{"formula": "Li2O6SnW", "sg": "P4/m", "case": "pressurized to 5 GPa", "xc": "PBEsol", "cell length a [Å]": 5.310, "c-axis length [Å]": 3.862, "density ρ [g/cm3]": 6.288, "mean distance to the closest neighbouring atom [Å]": 1.985, "d_min(W–first shell) [Å]": 1.884, "longest center-to-vertex distance in the W coordination polyhedron [Å]": 1.931}
{"formula": "tetragonal CaTiO3", "sg": "I4/mcm", "xc": "r2SCAN", "cell length a [Å]": 5.372, "c-axis length [Å]": 7.794, "density ρ [g/cm3]": 4.014, "mean distance to the closest neighbouring atom [Å]": 2.046, "d_min(O–first shell) [Å]": 1.949, "longest center-to-vertex distance in the O coordination polyhedron [Å]": 1.950, "experiment": "a = 5.498, c = 7.783 Å (tetragonal, high-temperature phase, between 1498 and 1634 K); CaTiO3 (perovskite, orthorhombic (Pcmn), Pnma): density = 4.0439 g/cm³ (298 K, X-ray diffraction)"}
{"formula": "MoSSeTi", "sg": "P3m1", "case": "uniaxial strain ∥ [11-20]: -1.5%", "xc": "PBEsol", "cell length a [Å]": 3.257, "c-axis length [Å]": 6.626, "density ρ [g/cm3]": 7.019, "mean distance to the closest neighbouring atom [Å]": 2.453, "d_min(Mo–first shell) [Å]": 2.435, "longest center-to-vertex distance in the Mo coordination polyhedron [Å]": 2.606}
{"formula": "O6TiZr2", "sg": "P-3m1", "xc": "PBE", "cell length a [Å]": 3.578, "c-axis length [Å]": 8.601, "density ρ [g/cm3]": 5.682, "mean distance to the closest neighbouring atom [Å]": 2.128}
{"formula": "Sn2Ge2SSe2Te", "sg": "Pm", "xc": "rev-vdW-DF2", "cell length a [Å]": 4.580, "unit cell dimension b [Å]": 4.053, "c-axis length [Å]": 22.67, "density ρ [g/cm3]": 5.527, "mean distance to the closest neighbouring atom [Å]": 2.659, "cell angle beta (conventional cell) [deg]": 90.27}
{"formula": "MnVC2", "sg": "P-6m2", "case": "-2% uniaxial strain along [0001]", "xc": "PBEsol", "cell length a [Å]": 2.700, "c-axis length [Å]": 5.178, "density ρ [g/cm3]": 6.599, "mean distance to the closest neighbouring atom [Å]": 2.000, "d_min(Mn–first shell) [Å]": 1.974, "longest center-to-vertex distance in the Mn coordination polyhedron [Å]": 1.974}
{"formula": "AlIn2N3", "sg": "Cmc2_1", "case": "under biaxial strain of -1.6% in the (100) plane", "xc": "PBE", "cell length a [Å]": 10.43, "unit cell dimension b [Å]": 5.833, "c-axis length [Å]": 5.416, "density ρ [g/cm3]": 6.020, "mean distance to the closest neighbouring atom [Å]": 1.988, "d_min(In–first shell) [Å]": 2.170}
{"formula": "N5Sc3Y2", "sg": "Immm", "xc": "r2SCAN", "cell length a [Å]": 3.301, "unit cell dimension b [Å]": 4.690, "c-axis length [Å]": 16.54, "density ρ [g/cm3]": 4.965, "mean distance to the closest neighbouring atom [Å]": 2.298}
{"formula": "Bi2PCl2I", "case": "sheet", "xc": "PBEsol", "cell length a [Å]": 4.093, "unit cell dimension b [Å]": 8.241, "mean distance to the closest neighbouring atom [Å]": 2.729, "thickness excluding van der Waals radii [Å]": 8.545}
{"formula": "GaInPSb", "sg": "R3m", "case": "uniaxial strain ∥ [11-20]: +3%", "xc": "PBEsol", "cell length a [Å]": 4.201, "c-axis length [Å]": 21.03, "density ρ [g/cm3]": 5.118, "mean distance to the closest neighbouring atom [Å]": 2.543, "d_min(Ga–first shell) [Å]": 2.494, "longest center-to-vertex distance in the Ga coordination polyhedron [Å]": 2.649}
{"formula": "fluorite-type CoSi2", "sg": "Fm-3m", "xc": "PBE", "cell length a [Å]": 5.372, "density ρ [g/cm3]": 4.933, "mean distance to the closest neighbouring atom [Å]": 2.326, "experiment": "a = 5.35 Å (C1), density = 4.9 g/cm³ (cubic, 298 K)"}
{"formula": "BiCuTe2", "sg": "R3m", "case": "pressurized to 3 GPa", "xc": "PBE", "cell length a [Å]": 4.343, "c-axis length [Å]": 22.62, "density ρ [g/cm3]": 7.113, "mean distance to the closest neighbouring atom [Å]": 2.706, "d_min(Cu–first shell) [Å]": 2.508, "longest center-to-vertex distance in the Cu coordination polyhedron [Å]": 2.770}
{"formula": "GeN4Si2", "sg": "Cc", "case": "under biaxial strain of -1.5% in the (001) plane", "xc": "PBEsol", "cell length a [Å]": 6.440, "unit cell dimension b [Å]": 9.192, "c-axis length [Å]": 5.692, "density ρ [g/cm3]": 4.412, "mean distance to the closest neighbouring atom [Å]": 1.742, "d_min(Ge–first shell) [Å]": 1.809}
{"formula": "GeSn3O4", "sg": "Cm", "case": "at 2 GPa", "xc": "rev-vdW-DF2", "cell length a [Å]": 4.878, "unit cell dimension b [Å]": 4.642, "c-axis length [Å]": 11.40, "density ρ [g/cm3]": 6.343, "mean distance to the closest neighbouring atom [Å]": 2.072}
{"formula": "MnS", "sg": "Cmc2_1", "xc": "PBE", "cell length a [Å]": 3.901, "unit cell dimension b [Å]": 6.632, "c-axis length [Å]": 6.402, "density ρ [g/cm3]": 3.489, "mean distance to the closest neighbouring atom [Å]": 2.368, "d_min(S–first shell) [Å]": 2.368, "experiment": "MnS (cubic): density = 3.99 g/cm³ (298 K)"}
{"formula": "Cl2ILi", "sg": "R-3m", "xc": "PBE+D3(BJ)", "cell length a [Å]": 6.683, "c-axis length [Å]": 9.622, "density ρ [g/cm3]": 2.741, "mean distance to the closest neighbouring atom [Å]": 2.332, "d_min(Li–first shell) [Å]": 2.258, "longest center-to-vertex distance in the Li coordination polyhedron [Å]": 2.258}
{"formula": "InN6Sc5", "sg": "Cmmm", "case": "under biaxial strain of +2% in the (100) plane", "xc": "r2SCAN", "cell length a [Å]": 4.483, "unit cell dimension b [Å]": 13.90, "c-axis length [Å]": 4.627, "density ρ [g/cm3]": 4.880, "mean distance to the closest neighbouring atom [Å]": 2.238, "d_min(In–first shell) [Å]": 2.241}
{"formula": "NiPd4Pt3Si8", "sg": "Pm", "case": "pressurized to 9 GPa", "xc": "LDA", "cell length a [Å]": 5.417, "unit cell dimension b [Å]": 3.431, "c-axis length [Å]": 11.69, "density ρ [g/cm3]": 9.889, "mean distance to the closest neighbouring atom [Å]": 2.365, "d_min(Ni–first shell) [Å]": 2.303}
{"formula": "Mo3Se8W", "sg": "Pmm2", "xc": "r²SCAN+rVV10", "cell length a [Å]": 3.308, "unit cell dimension b [Å]": 13.12, "c-axis length [Å]": 5.731, "density ρ [g/cm3]": 7.367, "mean distance to the closest neighbouring atom [Å]": 2.530, "d_min(W–first shell) [Å]": 2.528}
{"formula": "GeSc2S2Te2", "case": "sheet", "xc": "PBEsol", "cell length a [Å]": 3.816, "mean distance to the closest neighbouring atom [Å]": 2.643, "thickness excluding van der Waals radii [Å]": 9.875, "d_min(Te–first shell) [Å]": 2.699, "longest center-to-vertex distance in the Te coordination polyhedron [Å]": 3.155}
{"formula": "TaGa3", "sg": "I4/mmm", "case": "at 3 GPa", "xc": "PBE", "cell length a [Å]": 3.813, "c-axis length [Å]": 8.693, "density ρ [g/cm3]": 10.25, "mean distance to the closest neighbouring atom [Å]": 2.696, "d_min(Ta–first shell) [Å]": 2.696, "longest center-to-vertex distance in the Ta coordination polyhedron [Å]": 2.891, "experiment": "TaGa3 (I4/mmm) at ambient pressure: a = 3.79, c = 8.94 Å (diffraction)"}
{"formula": "NbO10TaV2", "sg": "P4", "xc": "PBEsol", "cell length a [Å]": 6.793, "c-axis length [Å]": 4.002, "density ρ [g/cm3]": 4.816, "mean distance to the closest neighbouring atom [Å]": 1.738}
{"formula": "Cd3HgTe4", "sg": "P3m1", "case": "+0.5% biaxial strain in the (0001) plane", "xc": "PBEsol", "cell length a [Å]": 4.614, "c-axis length [Å]": 29.98, "density ρ [g/cm3]": 6.298, "mean distance to the closest neighbouring atom [Å]": 2.820, "d_min(Te–first shell) [Å]": 2.819, "longest center-to-vertex distance in the Te coordination polyhedron [Å]": 2.829}
{"formula": "Cl4GaLi", "case": "two-dimensional (2D) nanosheet", "xc": "PBE", "cell length a [Å]": 3.606, "unit cell dimension b [Å]": 6.249, "mean distance to the closest neighbouring atom [Å]": 2.398, "thickness excluding van der Waals radii [Å]": 2.798}